First-principles data

hexagonal Au1 Mg3 Si2 Y3 (P-62m, hexagonal)
functional: PBEsol
remark: without LO-TO splitting
highest phonon wavenumber at q = 0 (without LO–TO splitting): 307 cm⁻¹

trigonal Bi4 Se7 Si1 (P-3m1, trigonal)
functional: r2SCAN+rVV10
E_f: -0.33 eV/atom

tetragonal F5 Na1 (I4_1/amd, tetragonal), under 5 GPa
functional: GW (G0W0@r2SCAN)
lowest photon energy hν with α ≥ 10 μm⁻¹: 2.164 eV
reflectance R at λ = 589 nm: 48.97 %
real part of the complex refractive index at 589 nm: 5.657
extinction coefficient at 589 nm: 0.151
real part of the complex refractive index at 193 nm: 0.253
extinction coefficient at 193 nm: 0.596

MgTiF6 (R-3)
functional: HSE06
E_f: -3.67 eV/atom

cubic Al1 Ni2 Ti1 (Fm-3m, cubic), (001) plane strained biaxially by -0.8%
functional: PBEsol
mean atomic volume: 12.3 A^3/atom

orthorhombic F12 Hf1 Pb2 Zr1 (C222, orthorhombic)
functional: PET-MAD-S 1.6 (machine-learned potential)
lowest optical phonon frequency at Γ (imaginary shown as negative): -34.16 cm⁻¹

La2NiPtO6 (C2/m), spins up-up-down
functional: r2SCAN
magnetic moment: 0.07 μ_B/atom

cubic Ga1 Mn1 Pd1 Rh1 (F-43m, cubic)
functional: LDA
mean atomic volume: 13.3 A^3/atom

LiNbO3-type TiMnO3, (0001) plane strained biaxially by -2.4%
functional: r2SCAN
a: 5.051 Å
lattice constant c: 14.14 Å
crystal density: 4.809 g/cm3
mean NN distance: 1.901 Å
min. Mn–1NN distance: 2.057 Å
distance from manganese to the furthest atom in its first coordination sphere: 2.208 Å
expt.: unstrained TiMnO3 (II, R3c): a = 5.205, c = 13.699 Å (298 K); unstrained TiMnO3 (LiNbO3 structure (TiMnO3-II), R3c): density = 4.68 g/cm³

monoclinic Br2 Hg1 Mn1 (C2/m, monoclinic), lattice fixed to that of MnHgCl2
functional: r2SCAN
largest local magnetic moment (spin contribution): 4.433 μB

triclinic C7H7NO3S (P-1, triclinic)
functional: rVV10
remark: without LO-TO splitting
highest phonon wavenumber at q = 0 (without LO–TO splitting): 3160 cm⁻¹

rhombohedral C12H12CrO6 (R3, rhombohedral), under 1.5 GPa
functional: LDA
remark: doubtful: the result may have an error that comes from the set-up or the analysis
me*: 2.95 mₑ

rhombohedral K1 Li1 Sb1 Tl1 (R3m, rhombohedral)
functional: r2SCAN
G_Hill: 9.26 GPa
isotropic Young's modulus in the Voigt–Reuss–Hill (VRH) scheme: 23.70 GPa
C11: 39.63 GPa
C12: 14.45 GPa
C13: 10.17 GPa

Sr2TiCrO6 (P1)
functional: r2SCAN
magnetic moment: 0.20 μ_B/atom

tetragonal calcium molybdenum oxide (CaMoO4) (P4/nbm, tetragonal)
functional: HSE06
calculated direct band gap: 4.361 eV
median of the optical transition energies: 8.915 eV
expt.: CaMoO4 (I41/a): band gap = 3.87 eV (powder, optical band gap)

tetragonal Fe4 Rh5 Zn1 (P4/mmm, tetragonal)
functional: PBEsol
DOS within ~0.2 eV of EF: 0.740 states/eV per atom
spin polarisation in the vicinity of the Fermi level: -62.26 %
largest local magnetic moment (spin contribution): 3.139 μB

hexagonal Li1 O1 Tl1 (P6_3mc, hexagonal)
functional: MVS
harmonic mean of the directional hole effective masses: 0.771 mₑ

rhombohedral Al4 As3 Ga1 P2 (R3m, rhombohedral)
functional: PBEsol
E_f: -0.46 eV/atom

Pu4BiN3 (Pm-3m)
functional: PBEsol
mean atomic volume: 19.7 A^3/atom

AuPbTeF (P4/nmm)
functional: SevenNet-l3i5 (machine-learned potential)
remark: without LO-TO splitting
highest phonon wavenumber at q = 0 (without LO–TO splitting): 181 cm⁻¹

monoclinic Ba4 Ge4 Mg1 Sr3 (Pm, monoclinic), +2.25% (001) biaxial strain, out-of-plane dimension fixed
functional: r2SCAN
avg. in-plane stress (+ = tension): 1.387 GPa

Pt5Ni2 (I4/mmm), +0.5% uniaxial strain along [110]
functional: r2SCAN
magnetic moment: 0.45 μ_B/atom

orthorhombic Al3 Nb1 Ru4 (Cmmm, orthorhombic), (100) plane strained biaxially by -0.8%
functional: HSE06
DOS within ~0.2 eV of EF: 0.238 states/eV per atom
strain energy: 2.657 meV per atom
avg. in-plane stress (+ = tension): -3.983 GPa

tetragonal Ni1 Ti2 Zn5 (I4/mmm, tetragonal), (110) plane strained biaxially by +1%
functional: HSE06
mean atomic volume: 14.3 A^3/atom